Simulation summary

Within DD-r2SCANH, CsBrF2 in Pnnm ((010) biaxial strain, ε = +1%) is found to have a theoretical lowest direct bandgap of 8.061 eV.

ScGaCs2O4 in P2/m was studied in LDA, where its theoretical lowest direct bandgap equals 2.173 eV.

cubic boron arsenide in F-43m (uniaxially strained by -1.5% along [001]) was studied in AM05, where its theoretical lowest direct bandgap equals 3.061 eV. As measured, unstrained BAs (zinc blende, F-43m) has a smallest direct gap of 4.12 eV (300 K, spectroscopic ellipsometry).

Within HSE12, In2PAs in P3m1 (in the In2PSb lattice) is found to have a theoretical lowest direct bandgap of 0.384 eV.

Zn3TeS2 in I212121 ((001) plane strained biaxially by +3%, remaining dimensions unchanged) was studied in mTASK, where its theoretical lowest direct bandgap equals 2.201 eV.

Within HISS, AlInS2 in C2/c (in the InAlSe2 lattice) is found to have a theoretical lowest direct bandgap of 1.825 eV.

InKRb2Br4 in P2/m was studied in WC, where its theoretical lowest direct bandgap equals 3.123 eV.

Ra2Be4AsP3 in Amm2 was studied in GGA-PBEsol, where its theoretical lowest direct bandgap equals 0.340 eV.

Within SG4, Zn2Cu4Si2Se5S3 in P1 is found to have a theoretical lowest direct bandgap of 0.889 eV.

Within r2SCAN0, Zn3S2Se in I-4m2 ((100) biaxial strain, ε = -1%) is found to have a theoretical lowest direct bandgap of 3.959 eV.

PTeSe in C2/m was studied in HSE (remark: doubtful), where its theoretical lowest direct bandgap equals 0.696 eV.

PtSe2I6 in P-1 was studied in rVV10, where its theoretical lowest direct bandgap equals 0.335 eV.